r2SCAN run on GaPSeS3 (space group No. 1), 300 K finished: lattice thermal conductivity along the a axis = 4.8 W/(m·K), κ_L along b = 5.0 W/(m·K), κ_ph ∥ c = 5.8 W/(m·K)
r2SCAN+rVV10 run on ordered Mg0.5Hg0.25Cd0.25Se (space group No. 121), 300 K finished: lattice thermal conductivity along the a axis = 2.2 W/(m·K), κ_L along b = 2.2 W/(m·K), κ_ph ∥ c = 1.3 W/(m·K)
r2SCAN+U+rVV10 run on molysite (FeCl3), 600 K finished: lattice thermal conductivity along the a axis = 2.2 W/(m·K), κ_L along b = 2.2 W/(m·K)
r2SCAN+rVV10 run on ordered AlSb0.5P0.5 (space group No. 115), 600 K finished: lattice thermal conductivity κ_L = 18 W/(m·K), phonon thermal conductivity of the isotopically pure crystal = 18 W/(m·K), κ_L at 100 nm grain size = 9.2 W/(m·K), phononic thermal diffusivity = 11 mm²/s, heat capacity at constant volume (C_v) = 1.63 MJ/(m³ K), C_v-weighted anharmonic phonon linewidth as % of frequency = 0.94
r2SCAN run on CoScTe (space group F-43m), at 300 K finished: lattice thermal conductivity κ_L = 15 W/(m·K), phonon thermal conductivity of the isotopically pure crystal = 16 W/(m·K), κ_L at 100 nm grain size = 9.8 W/(m·K), phononic thermal diffusivity = 7.1 mm²/s, heat capacity at constant volume (C_v) = 2.12 MJ/(m³ K), C_v-weighted anharmonic phonon linewidth as % of frequency = 0.44
r2SCAN run on Mg2HfO4 (space group No. 12), 300 K finished: lattice thermal conductivity along the a axis = 9.5 W/(m·K), κ_L along b = 18 W/(m·K), κ_ph ∥ c = 12 W/(m·K)
r2SCAN+U run on MnFeGaO4 (space group No. 74), 300 K finished: lattice thermal conductivity κ_L = 16 W/(m·K), phonon thermal conductivity of the isotopically pure crystal = 16 W/(m·K), κ_L at 100 nm grain size = 7.4 W/(m·K), phononic thermal diffusivity = 5.3 mm²/s, heat capacity at constant volume (C_v) = 2.94 MJ/(m³ K), C_v-weighted anharmonic phonon linewidth as % of frequency = 2.0
r2SCAN+rVV10 run on Ca3BiN (space group No. 194), 600 K finished: lattice thermal conductivity along the a axis = 1.4 W/(m·K), κ_L along b = 1.4 W/(m·K), κ_ph ∥ c = 5.5 W/(m·K)
r2SCAN run on Na2MgCl4 (space group No. 55), 300 K finished: lattice thermal conductivity κ_L = 1.3 W/(m·K), phonon thermal conductivity of the isotopically pure crystal = 1.3 W/(m·K), κ_L at 100 nm grain size = 1.2 W/(m·K), phononic thermal diffusivity = 0.76 mm²/s, heat capacity at constant volume (C_v) = 1.76 MJ/(m³ K), C_v-weighted anharmonic phonon linewidth as % of frequency = 6.1
r2SCAN run on KIn(SeO3)2 (space group Pnma), at 300 K finished: lattice thermal conductivity κ_L = 1.7 W/(m·K), phonon thermal conductivity of the isotopically pure crystal = 1.7 W/(m·K), κ_L at 100 nm grain size = 1.4 W/(m·K), phononic thermal diffusivity = 0.80 mm²/s, heat capacity at constant volume (C_v) = 2.09 MJ/(m³ K), C_v-weighted anharmonic phonon linewidth as % of frequency = 5.0
r2SCAN+U run on MnPO4 (space group No. 15), 300 K finished: lattice thermal conductivity along the a axis = 10 W/(m·K), κ_L along b = 9.7 W/(m·K), κ_ph ∥ c = 6.5 W/(m·K)
r2SCAN+rVV10 run on ordered W0.5Mo0.5SeS (space group No. 156), 300 K finished: lattice thermal conductivity κ_L = 54 W/(m·K), phonon thermal conductivity of the isotopically pure crystal = 64 W/(m·K), κ_L at 100 nm grain size = 20 W/(m·K), phononic thermal diffusivity = 29 mm²/s, heat capacity at constant volume (C_v) = 1.89 MJ/(m³ K), C_v-weighted anharmonic phonon linewidth as % of frequency = 0.21
r2SCAN run on wurtzite GaN (space group No. 186), 300 K finished: lattice thermal conductivity κ_L = 230 W/(m·K), phonon thermal conductivity of the isotopically pure crystal = 320 W/(m·K), κ_L at 100 nm grain size = 60 W/(m·K), phononic thermal diffusivity = 91 mm²/s, heat capacity at constant volume (C_v) = 2.56 MJ/(m³ K), C_v-weighted anharmonic phonon linewidth as % of frequency = 0.17; vs expt.: thermal conductivity 210 W/(m K) (300 K)
r2SCAN+U run on Mn3SiO4F2 (space group No. 62), 600 K finished: lattice thermal conductivity κ_L = 1.9 W/(m·K), phonon thermal conductivity of the isotopically pure crystal = 1.9 W/(m·K), κ_L at 100 nm grain size = 1.7 W/(m·K), phononic thermal diffusivity = 0.59 mm²/s, heat capacity at constant volume (C_v) = 3.16 MJ/(m³ K), C_v-weighted anharmonic phonon linewidth as % of frequency = 6.9
r2SCAN run on La2ScSbO7 (space group No. 74), 300 K finished: lattice thermal conductivity along the a axis = 3.4 W/(m·K), κ_L along b = 4.3 W/(m·K), κ_ph ∥ c = 3.3 W/(m·K)
r2SCAN+U run on Mg2FeSbO6 (space group No. 146), 300 K finished: lattice thermal conductivity κ_L = 12 W/(m·K), phonon thermal conductivity of the isotopically pure crystal = 12 W/(m·K), κ_L at 100 nm grain size = 6.8 W/(m·K), phononic thermal diffusivity = 4.2 mm²/s, heat capacity at constant volume (C_v) = 2.90 MJ/(m³ K), C_v-weighted anharmonic phonon linewidth as % of frequency = 1.2
r2SCAN run on RuO(PO4) (space group No. 15), 300 K finished: lattice thermal conductivity along the a axis = 14 W/(m·K), κ_L along b = 4.3 W/(m·K), κ_ph ∥ c = 14 W/(m·K)
r2SCAN run on Sr2TcO4 (space group No. 139), 300 K finished: lattice thermal conductivity along the a axis = 6.2 W/(m·K), κ_L along b = 6.2 W/(m·K), κ_ph ∥ c = 5.2 W/(m·K)
r2SCAN+U run on sarcopside-type Fe3(PO4)2, 600 K finished: lattice thermal conductivity along the a axis = 2.5 W/(m·K), κ_L along b = 2.7 W/(m·K), κ_ph ∥ c = 2.2 W/(m·K)
r2SCAN+U run on perovskite ScCrO3, 300 K finished: lattice thermal conductivity κ_L = 5.9 W/(m·K), phonon thermal conductivity of the isotopically pure crystal = 6.0 W/(m·K), κ_L at 100 nm grain size = 4.4 W/(m·K), phononic thermal diffusivity = 1.9 mm²/s, heat capacity at constant volume (C_v) = 3.06 MJ/(m³ K), C_v-weighted anharmonic phonon linewidth as % of frequency = 2.2
r2SCAN run on RbNdP4O12 (space group No. 15), 300 K finished: lattice thermal conductivity κ_L = 1.3 W/(m·K), phonon thermal conductivity of the isotopically pure crystal = 1.3 W/(m·K), κ_L at 100 nm grain size = 1.1 W/(m·K), phononic thermal diffusivity = 0.67 mm²/s, heat capacity at constant volume (C_v) = 1.92 MJ/(m³ K), C_v-weighted anharmonic phonon linewidth as % of frequency = 3.0
r2SCAN+rVV10 run on 2H-MoSe2 (space group No. 194), 600 K finished: lattice thermal conductivity κ_L = 17 W/(m·K), phonon thermal conductivity of the isotopically pure crystal = 17 W/(m·K), κ_L at 100 nm grain size = 9.5 W/(m·K), phononic thermal diffusivity = 8.5 mm²/s, heat capacity at constant volume (C_v) = 1.96 MJ/(m³ K), C_v-weighted anharmonic phonon linewidth as % of frequency = 0.67
r2SCAN run on MnIrS3 (space group No. 148), 300 K (remark: metallic, and in good metals electrons carry most of the heat; the lattice part leaves out scattering by electrons, so may be too high) finished: lattice thermal conductivity along the a axis = 7.9 W/(m·K), κ_L along b = 7.9 W/(m·K), κ_ph ∥ c = 4.7 W/(m·K)
r2SCAN+rVV10 run on ZrMo2O8 (space group C2/m), at 300 K finished: lattice thermal conductivity κ_L = 2.1 W/(m·K), phonon thermal conductivity of the isotopically pure crystal = 2.1 W/(m·K), κ_L at 100 nm grain size = 1.9 W/(m·K), phononic thermal diffusivity = 0.99 mm²/s, heat capacity at constant volume (C_v) = 2.16 MJ/(m³ K), C_v-weighted anharmonic phonon linewidth as % of frequency = 5.0